DFT results

[MACE-MPA-0 (machine-learned potential)] Cd₃SSeTe(100) surface (No. 44), film thickness 8.9 Å: surface energy per unit area = 0.22 J/m^2
[PBEsol] Nb₆CN₂ (No. 164): lattice parameter a = 3.114 Å, c-axis length = 14.51 Å
[rVV10] ThIrGa (No. 157), neutral thorium vacancy, 27-atom host supercell: electronic DOS in a window of about ±0.4 eV centered on the Fermi energy = 0.685 states/eV per atom
[PBEsol] Si₂CGe(11-20) surface (No. 156), film thickness 6.9 Å: CBM depth below vacuum = 4.36 eV
[PBE] ordered Sn₀.₇₅Ge₀.₂₅ (No. 115): electronic DOS in a window of about ±0.4 eV centered on the Fermi energy = 0.121 states/eV per atom, mixing energy relative to Ge and Sn in the Fd-3m structure = 34.48 meV/atom
[PET-OMAD-S (machine-learned potential)] In4GaP2Sb3 (Cm): mean atomic volume = 29.3 Å³/atom
[HSE06@PBE] ordered Mg₀.₅Zn₀.₅O(010) surface (No. 8), film thickness 5.0 Å: calculated band-gap energy = 3.79 eV [measured: Mg0.5Zn0.5O (alloy, P63mc): band gap 4.5 eV (film)]
[PBE] MoGeSi(001) surface (No. 63), film thickness 9.3 Å: work function Φ = 4.24 eV
[PBEsol] yttrium nickel borocarbide (YNi₂B₂C) (No. 139), neutral boron vacancy, 30-atom cell, chemical potentials of the pure elements: E_f = 2.27 eV
[HSE06] GeBi₂Te₄ (No. 160), 2D slab, number of layers: 2 (remark: doubtful: the step to a band edge, which was taken from another method's bands, may not hold here): work function Φ = 4.38 eV
[r2SCAN] Au₃Mg₂(0001) surface (No. 164), film thickness 16.8 Å (remark: doubtful): electronic DOS in a window of about ±0.2 eV centered on the Fermi energy = 0.357 states/eV per atom
[LDA] zinc germanium dinitride (ZnGeN₂) (No. 14), (010) slab, film thickness 12.7 Å: CBM depth below vacuum = 4.56 eV